First-principles data

We ran r2SCAN+rVV10 on tetragonal CoNi3Ga4Ge4 (I-42m, No. 121) (under uniaxial strain of -2.4% in the [110] direction) and found that its atomic volume is 14 Å³/atom.

We ran PET-OMAD-S (machine-learned potential) on YNi3Al4 (Im-3m) and found that its atomic volume is 15 Å³/atom.

We ran DFT-LDA on rhombohedral CdZrN2 (R-3m, No. 166) and found that its atomic volume is 12 Å³/atom.

When monoclinic SnTiTe4 (P2/m, No. 10) is calculated with DFT-LDA, the atomic volume is 29 Å³/atom.

We ran r2SCAN+SOC on tetragonal ScMo2Si2 (P4/mbm, No. 127) and found that its atomic volume is 15 Å³/atom.

We ran HSE on monoclinic In6P4SbAs (Cm, No. 8) (-3% isotropic strain within the (010) plane) and found that its atomic volume is 27 Å³/atom.

We ran PET-OMat-S (machine-learned potential) on EuB2 (I4/mmm) (remark: not the ground state) and found that its atomic volume is 18 Å³/atom.

We ran r²SCAN on BaSrS2O8 (R-3) (at 5 GPa) and found that its atomic volume is 13 Å³/atom.

When monoclinic Al2InB2As5 (Cm, No. 8) is calculated with HSE, the atomic volume is 20 Å³/atom.

When orthorhombic Pb2Ga2O5 (Ima2, No. 46) is calculated with TM, the atomic volume is 14 Å³/atom.

We ran r2SCAN+SOC on Ag2HgSiSTe3 (Cm) and found that its atomic volume is 29 Å³/atom.

When rhombohedral AuIrS2 (R-3m, No. 166) (under uniaxial strain of -2% in the [0001] direction) is calculated with r2SCAN-L, the atomic volume is 20 Å³/atom.

When triclinic Ca2LaRuO6 (P-1, No. 2) is calculated with GGA-PBEsol (remark: not the ground state), the atomic volume is 14 Å³/atom.

When anatase TiO2 (I41/amd, No. 141) (-1% isotropic strain within the (100) plane) is calculated with PET-MAD-S 1.6 (machine-learned potential), the atomic volume is 11 Å³/atom. In experiments on unstrained TiO2 (I41/amd), the volume is 12.01 Å³/atom (diffraction).

We ran GGA-PBEsol on Y2S2Se (Immm) and found that its atomic volume is 27 Å³/atom.

We ran PBEsol+D3(BJ) on tetragonal ordered Mg0.2Cd0.8S (I-4, No. 82) and found that its atomic volume is 24 Å³/atom.